Computed values

Crystal  Symmetry  experimental value  Functional  Cell volume per atom [Å³ per atom]
NbTaTiC3  I4mm, tetragonal  -  RPBE  11.1
WSi4C5  R3m, rhombohedral  -  PET-OMat-S (machine-learned potential)  11.0
Bi2Mg3S2Cl8  C2/m, monoclinic  -  r2SCAN+D3(BJ)  24.3
ReNaO4  I41/a, tetragonal  -  r²SCAN  13.8
BeSO4  F-43m, cubic  BeSO4 (I-4): volume = 11.59 Å³/atom (diffraction)  GGA-PBE  15.1
Cd4Hg2S3Se3  P-3m1  -  GGA-PBE  22.6
SnIn  P63/mmc, hexagonal  -  PBE+D3(BJ)  29.1
B2 MgAu  Pm-3m  volume = 17.48 Å³/atom (diffraction)  r²SCAN  17.6
GeSi3O8  P3, trigonal  -  rigid-ion Morse (force field)  17.6
matlockite-type NdOCl  -  volume = 18.25 Å³/atom (diffraction)  GGA-PBEsol  17.5
HfGaN2F  P-6m2, hexagonal  -  GGA-PBE  12.4
RuTa  R-3m, rhombohedral  RuTa (P4/mmm): volume = 15.96 Å³/atom (diffraction)  r²SCAN  16.2